Simulation summary

RbKO [P4/nmm] / MACE-MPA-0 (machine-learned potential) / average volume per atom: 25.6 A^3/atom
face-centered cubic K / GGA-PBEsol / average volume per atom: 70.9 A^3/atom [lab value: K (Im-3m): volume 75.62 Å³/atom (diffraction)]